L10 PtNi was studied in SevenNet-0 (machine-learned potential), where its volume equals 13.4 Å³ per atom.
rhombohedral WSTe [R3m, #160] was studied in PET-MAD-S 1.6+D3(BJ) (machine-learned potential), where its volume equals 21.1 Å³ per atom.
Within MACE-MPA-0+D3(BJ) (machine-learned potential), monoclinic lithium gallium sulfide (LiGaS2) [C2, #5] is found to have a volume of 19.0 Å³ per atom. In the lab, LiGaS2 (Pna21) shows a volume of 20.01 Å³/atom (diffraction).
orthorhombic ordered Zr0.5Ti1.5S3O [Amm2, #38] was studied in DFT-PBE, where its volume equals 18.1 Å³ per atom.
Within SevenNet-l3i5 (machine-learned potential), Ti2SO3 [Amm2] is found to have a volume of 12.5 Å³ per atom.
tetragonal iron trigallide (FeGa3) [P42/mnm, #136] was studied in DFT-PBE, where its volume equals 16.2 Å³ per atom. Experiment gives it a volume of 16.12 Å³/atom (diffraction).
rhombohedral ordered AlAs0.5Sb0.5 [R3m, #160] was studied in DFT-PBE, where its volume equals 26.8 Å³ per atom.
Within PET-OMat-S (machine-learned potential), SnGe3Si8 [Cm] is found to have a volume of 22.3 Å³ per atom.
Within PET-OMat-S (machine-learned potential), orthorhombic MnWSi2 [Amm2, #38] is found to have a volume of 13.1 Å³ per atom.
trigonal Al6As2PSb3 [P31m, #157] was studied in DFT-PBEsol, where its volume equals 25.5 Å³ per atom.
hexagonal ordered Al3Si0.5Ge0.5 [P-6m2, #187] was studied in DFT-PBE, where its volume equals 16.7 Å³ per atom.
Within optB88-vdW, orthorhombic Ni2InBi [Pmn21, #31] is found to have a volume of 18.1 Å³ per atom.
Within PET-MAD-S 1.6 (machine-learned potential), monoclinic ordered ZnSn0.5Ge0.5N2 [Pc, #7] is found to have a volume of 12.4 Å³ per atom.
Within DFT (LDA), monoclinic PtPdSe2S2 [P21/c, #14] is found to have a volume of 19.8 Å³ per atom.
cubic Sr3Li [Fm-3m, #225] was studied in DFT-PBEsol, where its volume equals 45.5 Å³ per atom.
rhombohedral V3MoO6 [R3, #146] was studied in DFT-PBEsol, where its volume equals 9.7 Å³ per atom.
Within DFT-r2SCAN, rhombohedral ordered Na0.25Li0.75TaO3 [R32, #155] is found to have a volume of 10.9 Å³ per atom.
monoclinic Ru2CuAl6 [C2/m, #12] was studied in DFT-r2SCAN, where its volume equals 13.8 Å³ per atom.
Within PET-MAD-S 1.6 (machine-learned potential), K2PdBr4 [P4/mmm] is found to have a volume of 33.9 Å³ per atom. When K2PdBr4 (P4/mmm) is measured, the volume is 33.79 Å³/atom (diffraction).
defect chalcopyrite CdAl2Te4 was studied in PET-OMAD-S (machine-learned potential), where its volume equals 31.6 Å³ per atom.
orthorhombic TiW [Cmmm, #65] was studied in SevenNet-l3i5 (machine-learned potential), where its volume equals 16.2 Å³ per atom.
Cu3Zn2Pd [P-3m1] was studied in PET-MAD-S 1.6 (machine-learned potential), where its volume equals 12.7 Å³ per atom.
monoclinic Co4IrPtNi2Si8 [Cm, #8] was studied in DFT-PBE, where its volume equals 12.8 Å³ per atom.
Within rev-vdW-DF2, rhombohedral PbSi3C3Sn [R3m, #160] is found to have a volume of 15.2 Å³ per atom.
Within DFT-PBEsol, cubic Cd3Ag5Zn8 [Pm-3m, #221] is found to have a volume of 15.9 Å³ per atom.
monoclinic SnSSe [P2/m, #10] was studied in MACE-MPA-0+D3(BJ) (machine-learned potential), where its volume equals 23.8 Å³ per atom.
Within PET-OMat-S (machine-learned potential), tetragonal tungsten(VI) oxide [P4/ncc, #130] is found to have a volume of 14.3 Å³ per atom. As measured, it has a volume of 13.74 Å³/atom (diffraction).
Within PET-MAD-S 1.6+D3(BJ) (machine-learned potential), tetragonal Cs2TiBrI5 [I4mm, #107] is found to have a volume of 40.1 Å³ per atom.
Pb2SnS2Se [C2] was studied in PET-OMat-S (machine-learned potential), where its volume equals 27.4 Å³ per atom.
1T-titanium diselenide was studied in PBE+D3(BJ), where its volume equals 20.5 Å³ per atom. In the lab, TiSe2 (P-3m1) shows a volume of 21.80 Å³/atom (diffraction).
ScInF6 [R-3] was studied in DFT-r2SCAN, where its volume equals 15.3 Å³ per atom.
Within PET-OMat-S (machine-learned potential), tetragonal CsAuBr3 is found to have a volume of 37.4 Å³ per atom.